Benchmark for Cs2SnSe3 (C2/m)

Volume. Calculations give 43 Å³/atom with GGA-PBE, 39.29 Å³/atom with GGA-PBEsol, 37.11 Å³/atom with LDA, 42.15 Å³/atom with HSE, 37.89 Å³/atom with HSE06+D3, 39.29 Å³/atom with r²SCAN+rVV10, 39.21 Å³/atom with MACE-MPA-0+D3(BJ) (machine-learned potential), 41.2 Å³/atom with r²SCAN and 41.37 Å³/atom with MS2. In the lab it is 41.20 Å³/atom (diffraction).